{"formula": "Fe3Pt6NiAg2", "sg": "C2/m, No. 12", "xc": "GGA-PBE", "average distance between Ni and its 12 nearest neighbours [Å]": 2.716, "average distance between Ag and its 12 nearest neighbours [Å]": 2.787}
{"formula": "geikielite (MgTiO3)", "xc": "MACE-MPA-0 (machine-learned potential)", "atomic volume [Å³ per atom]": 10.6, "lab value": "volume 10.26 Å³/atom (diffraction)"}
{"formula": "CdZn2S2Se", "sg": "Imm2, No. 44", "case": "(100) slab, d_slab = 3.9 Å", "xc": "GGA-PBEsol", "calculated minimum direct energy gap [eV]": 2.323}
{"formula": "hcp Ag", "sg": "P6_3/mmc, No. 194", "xc": "SCC-DFTB (tight binding)", "D(E) averaged from about 0.4 eV below to about 0.4 eV above EF [states/eV per atom]": 0.340}
{"formula": "MgZn5S3Te3", "sg": "P31m", "xc": "PET-OMAD-S (machine-learned potential)", "Voigt–Reuss–Hill shear modulus [GPa]": 22.09, "polycrystalline Young's modulus (Hill) [GPa]": 58.36, "maximum zone-centre phonon frequency ω_max of the modelled cell [1/cm]": 364.7, "enthalpy of mixing ΔH_mix from the P3m1 end members Mg2STe and Zn2STe [meV atom⁻¹]": 35.16, "VRH Poisson's ratio": 0.321, "polycrystalline longitudinal elastic wave velocity vl [km s⁻¹]": 4.198}
{"formula": "β-Ge3N4", "sg": "P63/m", "case": "(0001) surface, 4.6 Å film", "xc": "HSE06@PBE", "calculated minimum direct energy gap [eV]": 1.515}
{"formula": "Co", "sg": "Fm-3m, No. 225", "case": "(110) slab, d_slab = 5.0 Å", "xc": "GGA-PBE", "mean NN distance [Å]": 2.402, "film thickness measured between the outermost atomic centers [Å]": 3.469, "shortest interatomic distance [Å]": 2.402}
{"formula": "Pt2GeSi", "sg": "Pmma, No. 51", "case": "(100) slab, d_slab = 9.9 Å", "xc": "GGA-PBE", "mean NN distance [Å]": 2.474, "film thickness measured between the outermost atomic centers [Å]": 7.738, "shortest interatomic distance [Å]": 2.429}
{"formula": "Li2CdGeSe4", "sg": "I-42m, No. 121", "case": "In_Cd, substituted fraction x = 1/5", "xc": "PBEsol+D3(BJ)-ATM", "calculated widest band gap in the vicinity of the Fermi level [eV]": 1.224, "calculated E_gap (HOMO-LUMO) [eV]": 0.000, "lab value": "undoped Li2CdGeSe4 (orthorhombic): band gap 2.5 eV"}
{"formula": "Ag2GaSn", "sg": "P-6m2, No. 187", "case": "(11-20) slab, d_slab = 9.7 Å", "xc": "GGA-PBE", "specific surface energy [J/m2]": 0.32}
{"formula": "Ti3Co2PdGe3", "sg": "Amm2, No. 38", "xc": "GGA-PBE", "magnetization M [μ_B/atom]": 0.12}
{"formula": "galena (PbS)", "sg": "Fm-3m", "case": "(001) surface, 17.7 Å film", "xc": "r2SCAN+rVV10", "IP [eV]": 4.51, "lab value": "PbS (Fm-3m): ionisation energy 5 eV (photoemission threshold)"}
{"formula": "InGaAsSb", "sg": "P3m1, No. 156", "case": "(11-20) slab, d_slab = 8.7 Å", "xc": "PBE+D3", "calculated band gap [eV]": 0.89}
{"formula": "Mn3Pt", "sg": "P63/mmc", "case": "(0001) surface, 7.9 Å film", "xc": "GGA-PBEsol", "remark": "doubtful", "density of states at the Fermi energy [states/eV per atom]": 0.559}
{"formula": "B2 MgAg", "xc": "PET-MAD-S 1.6 (machine-learned potential)", "formation energy [eV per atom]": -0.22, "lab value": "formation enthalpy -37.6 kJ/mol (B2)"}
{"formula": "InGaAlN3", "sg": "Cm, No. 8", "case": "(010) slab, d_slab = 8.1 Å", "xc": "HSE06@PBE", "E_vac − E_CBM [eV]": 4.00}